When GdIrSi (space group Pnma) is calculated with r²SCAN, the volume per atom is 18.2 Å3/atom.
We ran r²SCAN on orthorhombic La5IrAg2 (space group Pbam) and found that its volume per atom is 30.3 Å3/atom.
We ran r²SCAN on monoclinic Ta2CoRhSn2 (space group Pm) and found that its volume per atom is 18.4 Å3/atom.
We ran r²SCAN on orthorhombic Sr2ScGeS5 (space group Cmc21) and found that its volume per atom is 23.4 Å3/atom.
We ran r²SCAN on orthorhombic SrAg6Sn6 (space group Immm) and found that its volume per atom is 22.6 Å3/atom.
We ran r²SCAN on hexagonal Hf6CuAs2 (space group P-62m) and found that its volume per atom is 18.9 Å3/atom.
We ran r²SCAN on monoclinic FeSiP6 (space group C2/m) and found that its volume per atom is 15.4 Å3/atom.
We ran r²SCAN on monoclinic Y5ZrP6 (space group C2/m) and found that its volume per atom is 22.0 Å3/atom.
When monoclinic Rb3KNp2Se6 (space group C2/m) is calculated with r2SCAN+rVV10, the volume per atom is 32.5 Å3/atom.
We ran r²SCAN on orthorhombic Mn3Pd4Ag (space group Pmmm) and found that its volume per atom is 15.1 Å3/atom.
We ran r2SCAN+rVV10 on SrPo (space group Fm-3m) and found that its volume per atom is 39.5 Å3/atom. When SrPo (Fm-3m) is measured, the volume is 39.23 Å³/atom (diffraction).
We ran r2SCAN+rVV10 on rhombohedral CrHf3Se8 (space group R-3m) and found that its volume per atom is 24.6 Å3/atom.
When BaInGa2Sn (space group Imm2) is calculated with r²SCAN, the volume per atom is 27.0 Å3/atom.
When tetragonal BaMgAgAs2 (space group I-4m2) is calculated with r²SCAN, the volume per atom is 24.5 Å3/atom.
When CaCu(AsO4)(OH) (space group P212121) is calculated with r2SCAN+U, the volume per atom is 11.0 Å3/atom. Experimentally, it has a volume of 10.99 Å³/atom (293 K, diffraction).
We ran r2SCAN+U on NaVH3BP2O10 (space group C2/c) and found that its volume per atom is 9.8 Å3/atom.